Calculated properties

In the lab, Ge2SSe (alloy, Pnma) shows a band gap of 1.28 eV (optical absorption). With PBE0@PBE, we obtain for Ge<sub>2</sub>SSe (space group Pmc2<sub>1</sub>) a calculated E<sub>g</sub> of 2.0 eV.

With revTPSS, we obtain for L12 TaIr3 (space group Pm-3m) a N(E) within ~0.4 eV of E<sub>F</sub> of 0.393 states/eV per atom.

With r2SCAN meta-GGA, we obtain for the (110) tetragonal AgGaS<sub>2</sub> surface (18.0 Å film) an average nearest-neighbor distance of 2.326 Å, a slab thickness between the outermost nuclei of 17.33 Å and a shortest interatomic distance of 2.160 Å.

With vdW-DF, we obtain for the (001) rutile VO<sub>2</sub> surface (space group P4<sub>2</sub>/mnm) (4.2 Å film) a surface energy σ of 1.6 J m-2.

With optB86b-vdW, we obtain for the (100) Cd<sub>3</sub>SeS<sub>2</sub> surface (space group Imm2) (10.4 Å film) (remark: doubtful: it includes the strain energy of another functional's geometry) a surface energy σ of 0.5 J m-2.

Calculations on Zr<sub>2</sub>GeSiO<sub>8</sub> (space group I-4) with DFT (PBE) yield a ΔH<sub>f</sub> of -2.8 eV per atom.

Calculations on GeSiO<sub>4</sub> (space group C2) with DFT (PBEsol) (remark: doubtful) yield an average nearest-neighbor distance of 1.674 Å.

Calculations on SnPtSe<sub>4</sub> (space group P-3m1) with PBE+D3(BJ) yield a N(E) within ~0.4 eV of E<sub>F</sub> of 0.211 states/eV per atom.

With PBE+D3(BJ), we obtain for a two-dimensional (2D) nanosheet of BiInSe<sub>3</sub> (space group R3m) (1 layer) an average nearest-neighbor distance of 2.795 Å, a geometric thickness (center to center of the outermost atoms) of 6.713 Å and a lattice constant a of 4.039 Å.

Experiment gives bulk InGaP2 (CuPt-ordered, R3m) a band gap of 1.8 eV (298 K, spontaneously ordered sample, approximate value). With r2SCAN meta-GGA, we obtain for the (11-20) CuPt-ordered InGaP<sub>2</sub> surface (space group R3m) (6.0 Å film) a calculated E<sub>g</sub>^dir of 0.958 eV.

With WC, we obtain for the (11-20) LaAuGe surface (space group P6<sub>3</sub>mc) (4.5 Å film) (remark: doubtful: it includes the strain energy of another functional's geometry) a surface energy σ of 1.4 J m-2.

Calculations on a slab cut parallel to the (10-10) plane of InSb (about 12 Å thick, with Bi for the outermost Sb) with DFT (PBEsol) yield an ionisation energy of 4.2 eV.